Calculated properties

DFT-r2SCAN predicts that γ-BiB3O6 has a formation energy of -2.30 eV/atom.
DFT-r2SCAN gives Sr4Be2GeSi3O14 in Cm a mass density of 4.08 g/cm^3, a ΔE vs. competing phases of 3 meV/atom and a cohesive energy Ec of 6.08 eV/atom.
strained cells' levels (r2SCAN, without spin-orbit coupling) predicts that SnGeTe2 in R3m (temperature: 600, bands: hse06, carriers: electrons, doping: 19) has a conduction-band deformation potential of 2.5 eV.
DFT-r2SCAN predicts that ZnSb3O8 in Immm has a shear modulus of 79 GPa and a Young's modulus of 207 GPa.
DFT-r2SCAN predicts that a (110)-oriented HgAl2SiSb4 surface in I-42m has a surface energy σ of 0.55 J m-2.
DFT-r2SCAN gives Cu2SiO3 in Pmmn a net spin moment of 0.00 Bohr magnetons per atom.
r2SCAN+rVV10 gives HgCd2PoTe2 in P3m1 an average volume per atom of 35.6 Å3/atom.
DFT-r2SCAN predicts that BiAl2S4 in P4/nnc has a formation energy of -1.03 eV/atom.
DFT-r2SCAN gives Sc2AlB6 in P6/mmm (spin-orbit: if heavy) a minimum over directions of the phonon-limited resistivity ρ at 300 K (r2SCAN, with SOC correction if any) of 8.91 μΩ cm, a resistivity along the most resistive direction divided by that along the least resistive (r²SCAN, any spin-orbit correction included) of 2.23, a r2SCAN Ziman electron-phonon resistivity at 77 K, SOC-corrected where applicable of 0.40 μΩ cm, a temperature coefficient of resistivity (TCR) due to electron-phonon scattering at 300 K of 0.559 % per K, a τ_Drude (300 K, r2SCAN, SOC-corrected where applicable) of 16.7 fs and an unscreened plasma frequency (r2SCAN, spin-orbit corrected where applicable) of 4.55 eV.
r2SCAN+rVV10 gives a (101)-oriented K3Cu5Se5 surface in C222_1 a work function φ of 4.14 eV.
DFT-r2SCAN gives a (321)-oriented Nb12Ge3Sb surface in Fm-3 a surface energy σ of 2.10 J m-2.
anisotropic Eliashberg theory in r2SCAN gives Li2NiSi in F-43m a superconducting transition temperature from anisotropic Eliashberg theory with the r2SCAN functional of 0.2 K.
DFT-r2SCAN predicts that B35 CoSn has a mass density of 8.62 g/cm^3, a cohesive energy Ec of 3.94 eV/atom and a density of states at the Fermi level of 0.507 per eV per atom.
phonons at Γ and the response to a field (r2SCAN) gives CuAu2TaSe4 in P-42m (temperature: 600, bands: hse06, carriers: electrons, doping: 19) a total (electronic + ionic) dielectric constant passed to AMSET of 7.7 and an effective polar optical phonon energy of 15 meV.
DFT-r2SCAN gives LaMgPt in P-62m an intermediate-to-maximum principal plasma frequency ratio of 0.72, a solar absorptance αs (flat surface) of 39 %, a luminous transmittance in daylight (10 nm film) of 34 %, a plasmonic quality factor −ε1/ε2 at 633 nm of 0.46, a reflectivity at 633 nm of 62 % and a polarization-dependent reflectance difference (633 nm) of 2 points.
DFT-r2SCAN predicts that Cs3ScSi2O6F2 in P-3m1 has a mass density of 4.43 g/cm^3, a ΔE vs. competing phases of 51 meV/atom and a cohesive energy Ec of 5.45 eV/atom.
DFT-r2SCAN predicts that LiZnGe in P-6m2 has a net spin moment of 0.00 Bohr magnetons per atom.
DFT-r2SCAN gives the (100) face of Hf2(BO4)(PO4) in I-4m2 a surface energy σ of 0.88 J m-2.
r2SCAN+U+rVV10 gives BeCo2O4 in Fd-3m a shear modulus of 149 GPa and a Young's modulus of 373 GPa.
DFT-r2SCAN predicts that Sr21La6O26 in R3m has a shear modulus of 56 GPa and a Young's modulus of 139 GPa.
DFT-HSE06 gives Ni3W4S8Br6 in P312 a calculated electronic band gap of 1.97 eV.
r2SCAN+rVV10 gives Sb2Te3 in Pnma a shear modulus of 9 GPa and a Young's modulus of 23 GPa. When Sb2Te3 (R-3m) is measured, the shear modulus is 18 GPa (polycrystal, 300 K, resonant ultrasound) and the Young's modulus is 45 GPa (polycrystal, 300 K, resonant ultrasound).
AMSET without the carriers' screening of phonons (r2SCAN's bands fitted to HSE06's, with spin-orbit coupling) gives Ba2YAg5S6 in C2/m an n-type carrier mobility at 600 K computed with AMSET of 9 cm² V⁻¹ s⁻¹, an AMSET power factor at 600 K and optimal electron doping of 4.0 μW/(cm K²), an AMSET thermopower at n = 10¹⁹ cm⁻³ and T = 600 K of -335 μV/K, a peak n-type ZT at 600 K with an assumed lattice thermal conductivity of 0.18, an AMSET electron mobility along the second-best axis at 600 K of 8 cm² V⁻¹ s⁻¹ and a 1/τ_POP (electrons, pure crystal, 600 K) of 301.6 per ps.
r2SCAN, intrinsic part, bands filled at 300 K gives BaPt2Au in R-3m an intrinsic spin Hall conductivity calculated with r²SCAN of 351 ħ/e S/cm and a r2SCAN spin Hall conductivity with spin polarization parallel to the spin current of 445 ħ/e S/cm.
DFT-r2SCAN predicts that MgZn4InAlO8 in P2/m has a net spin moment of 0.00 Bohr magnetons per atom.
DFT-r2SCAN gives the (031) surface of Ta6O in Fddd a surface energy σ of 2.25 J m-2.
r2SCAN+rVV10 gives ScNbTe3 in P3m1 a B0 of 39 GPa.
DFT-HSE06 gives BaLaMgTaO6 in P2_1 a calculated minimum direct band gap of 5.73 eV.
r2SCAN+rVV10 gives AgBi8Cu7O8Se2S6 in Pmm2 a B0 of 94 GPa.
r2SCAN+rVV10 gives a (001)-oriented Cu2CdSiSeS3 surface in Cm (remark: may be polar) a surface energy σ of 1.16 J m-2.
DFT-r2SCAN gives a (10-11)-oriented CoGa4 surface in R-3m (ISPIN = 1) a surface energy σ of 0.64 J m-2.
r2SCANh predicts that GaGeAs in P4_12_12 has an average volume per atom of 23.5 Å3/atom.